AlB2-type ZrB2 (P6/mmm), -1% uniaxial strain along [0001] by SevenNet-l3i5 (machine-learned potential) → mean atomic volume 10.3 Å³/atom; vs observed: unstrained ZrB2 (P6/mmm): volume 10.18 Å³/atom (diffraction)
monoclinic HfZrV4Mo2C6 (Pm) by HSE06 hybrid DFT → mean atomic volume 11.0 Å³/atom
La2Cr2CSi2 (I4/mmm), at 4 GPa by r2SCAN+rVV10 → mean atomic volume 17.2 Å³/atom
Mo2In2C (P63/mmc), +2% biaxial strain in the (0001) plane by BEEF-vdW → mean atomic volume 17.6 Å³/atom
monoclinic Au6In2Bi (C2/m) by WC (remark: doubtful: it relaxed to a cell whose proportions differ from the given one's by over 8%) → mean atomic volume 19.9 Å³/atom
tetragonal RhNi3Al4 (P4/mmm) by mBEEF → mean atomic volume 12.0 Å³/atom
trigonal ordered In0.5Ga0.5P (P3m1) by DFT (PBEsol) → mean atomic volume 22.7 Å³/atom
monoclinic CoPSe (P21/c), under 3 GPa by SOGGA11 → mean atomic volume 14.6 Å³/atom
orthorhombic Cu2GeS3 (Imm2) by PET-OMat-S (machine-learned potential) → mean atomic volume 18.8 Å³/atom
monoclinic Cu4AlInS6 (Cm), +2% uniaxial strain parallel to [001] by HSE06 hybrid DFT → mean atomic volume 19.4 Å³/atom
orthorhombic HfNb2Pd15Si3 (Cmmm) by r2SCAN meta-GGA → mean atomic volume 15.4 Å³/atom
rhombohedral ordered Mg0.5Zn0.5O (R-3m) by rigid-ion Morse (force field) → mean atomic volume 9.3 Å³/atom
Sr2ZnPBi (Cmc21), at 8 GPa by r2SCAN meta-GGA → mean atomic volume 25.2 Å³/atom
monoclinic In4GaSb2As3 (Cm), -0.5% biaxial strain parallel to (100) by DFT (PBEsol) → mean atomic volume 29.1 Å³/atom
tetragonal LaIrPdSb2 (P4/nmm), -4.5% uniaxial strain parallel to [001] by r2SCAN meta-GGA → mean atomic volume 22.2 Å³/atom
trigonal RuCo2NiSi2 (P3m1) by HSE06 hybrid DFT (remark: doubtful) → mean atomic volume 11.4 Å³/atom
TiCo3Ni5 (Imm2) by SevenNet-l3i5 (machine-learned potential) → mean atomic volume 11.2 Å³/atom
orthorhombic Cl (Pbca) by r2SCAN+rVV10 (remark: doubtful: it relaxed to a cell whose proportions differ from the given one's by over 8%) → mean atomic volume 26.5 Å³/atom; vs observed: Cl (Cmce): volume 28.86 Å³/atom (113 K, diffraction)
Ca3In2O6 (I4/mmm), at 6 GPa by r2SCAN meta-GGA → mean atomic volume 13.9 Å³/atom
NiGe2 (Cmce), +2% biaxial strain in the (010) plane by DFT (PBEsol) → mean atomic volume 15.1 Å³/atom
rhombohedral La4RhAu2In (R-3m) by DFT (PBEsol) → mean atomic volume 25.6 Å³/atom
monoclinic ZrPtS4 (P2/m), +1% uniaxial strain parallel to [001] by PET-OMat-S+D3(BJ) (machine-learned potential) → mean atomic volume 20.0 Å³/atom
rhombohedral LaPdCuGa (R3m) by r2SCAN meta-GGA → mean atomic volume 20.3 Å³/atom
trigonal Hg5ZnS2Te4 (P3m1), -1% uniaxial strain parallel to [1-100] by r2SCAN meta-GGA → mean atomic volume 31.0 Å³/atom
orthorhombic In2Al2NAs3 (Pmm2), +2% uniaxial strain parallel to [001] by MACE-MPA-0 (machine-learned potential) → mean atomic volume 22.4 Å³/atom
orthorhombic In4AlP3Sb2 (Imm2), under 2 GPa by DFT (PBEsol) → mean atomic volume 26.9 Å³/atom
rhombohedral Sb8S9 (R-3m), -1.6% uniaxial strain parallel to [1-100] by r2SCAN+D3(BJ) → mean atomic volume 25.1 Å³/atom
rhombohedral In3Al2N4Sb (R3m), under 3 GPa by DFT (PBEsol) → mean atomic volume 16.0 Å³/atom
tetragonal TaCo5Al4 (P4/mmm) by DFT (PBEsol) → mean atomic volume 11.7 Å³/atom
cubic Ca3WO6 (Fm-3m), under 3 GPa by r2SCAN meta-GGA → mean atomic volume 13.5 Å³/atom; vs observed: Ca3WO6 (P21/c) at ambient pressure: volume 12.91 Å³/atom (diffraction)
tetragonal FePt6Ni (P4/mmm), +4.5% biaxial strain parallel to (001) by MACE-MPA-0 (machine-learned potential) → mean atomic volume 15.2 Å³/atom
IrCu6 (R-3m), +1% uniaxial strain along [0001] by PET-MAD-S 1.6 (machine-learned potential) → mean atomic volume 12.1 Å³/atom